Simulation summary

formula, space group, case, functional, result, experimental value
HfTi2Ta3N6, Pmm2, -0.75% [001] uniaxial strain, r2SCAN, average volume per atom 10.4 Å3/atom, -
4H-tin(IV) sulfide, P6_3mc, -, PBE+D3(BJ), VRH shear modulus G 23.24 GPa; modulus of elasticity (Hill average) 57.15 GPa; stiffness matrix element C11 125.4 GPa; stiffness matrix element C12 32.72 GPa; stiffness matrix element C13 12.33 GPa, -
1T-vanadium ditelluride, P-3m1, +3% [0001] uniaxial strain, PBE+D3(BJ), magnetic moment per atom 0.24 Bohr magnetons per atom, -
cubic barium tin oxide, Pm-3m, ε_biax = -2.4% in the (110) plane, PBEsol, average volume per atom 13.7 Å3/atom, unstrained BaSnO3 (Pm-3m): volume 13.87 Å³/atom (diffraction)